First-principles data

VTa₄TiC₆ (space group P3̄m1) was studied in PET-OMAD-S (machine-learned potential), where its lowest zone-center optical phonon frequency (negative if imaginary) equals 71.31 cm⁻¹.

Within BEEF-vdW, MgLuNO (space group Pmc2₁) (same cell size and shape as MgLaNO) is found to have a lowest zone-center optical phonon frequency (negative if imaginary) of 80.93 cm⁻¹.

Within HSE06+D3(BJ), WReS₄ (space group P6̄m2) (remark: doubtful: the run may have ended in a false, metastable or unconverged electronic or spin state) is found to have a lowest zone-center optical phonon frequency (negative if imaginary) of 36.12 cm⁻¹.

ScHfAl₄ (space group F4̄3m) was studied in HSE06 hybrid DFT, where its lowest zone-center optical phonon frequency (negative if imaginary) equals 147.6 cm⁻¹.

Within PET-OMat-S (machine-learned potential), herzenbergite (tin monosulfide) is found to have a lowest zone-center optical phonon frequency (negative if imaginary) of 29.68 cm⁻¹, a directionally averaged lattice thermal conductivity κL at 300 K of 1.691 W/(m K) and a direction-averaged lattice contribution to the thermal conductivity at 300 K with every element isotopically pure of 1.717 W/(m K). Experiment gives it a thermal conductivity of 1.918 W/(m K) (polycrystal, 99% dense, 323 K, total conductivity from thermal diffusivity).

PbRuTeO6 (space group P312) was studied in SOGGA, where its lowest zone-center optical phonon frequency (negative if imaginary) equals 81.76 cm⁻¹.

Within r2SCAN meta-GGA, ordered TiSi₀.₅Ge₀.₅O₄ (space group I4̄m2) (same cell size and shape as Sn₂SiGeO₈) (remark: doubtful: two programs disagree under PBEsol) is found to have a lowest zone-center optical phonon frequency (negative if imaginary) of -74.66 cm⁻¹.

CuGaBr4 (space group I-4) was studied in DFT (PBEsol), where its lowest zone-center optical phonon frequency (negative if imaginary) equals 40.90 cm⁻¹, its average high-frequency dielectric constant equals 4.122 and its directionally averaged long-wavelength refractive index equals 2.030.

Within PET-OMat-S (machine-learned potential), Mg₂Zn₅Te₇ (space group R3m) is found to have a lowest zone-center optical phonon frequency (negative if imaginary) of 19.08 cm⁻¹, a directionally averaged lattice thermal conductivity κL at 300 K of 7.513 W/(m K), a κL (⊥ c, 300 K) of 7.896 W/(m K), a lattice thermal conductivity parallel to c (300 K) of 6.747 W/(m K) and a direction-averaged lattice contribution to the thermal conductivity at 300 K with every element isotopically pure of 7.712 W/(m K).

Within PET-MAD-S 1.6 (machine-learned potential), TaPdGe (space group P6₃mc) is found to have a lowest zone-center optical phonon frequency (negative if imaginary) of 68.83 cm⁻¹.

ordered Hf₀.₅Zr₀.₅S₁.₅Se₀.₅ (space group Pm) (+2% uniaxial deformation along [001]) was studied in HSE06+D3, where its lowest zone-center optical phonon frequency (negative if imaginary) equals 61.38 cm⁻¹.

Al₆NP₂As₃ (space group P3m1) was studied in PET-OMat-S (machine-learned potential), where its lowest zone-center optical phonon frequency (negative if imaginary) equals 47.86 cm⁻¹.